DFT results

According to EAM (force field), L12 TaCo3 (Pm-3m) (+1.5% biaxial strain in the (111) plane) has a mean atomic volume of 12.6 Å^3/atom. As measured, unstrained TaCo3 (Pm-3m) has a volume of 12.36 Å³/atom (diffraction).

At the PBE level, MgCdZn2O4 (Pmm2, orthorhombic) shows a mean atomic volume of 13.5 Å^3/atom.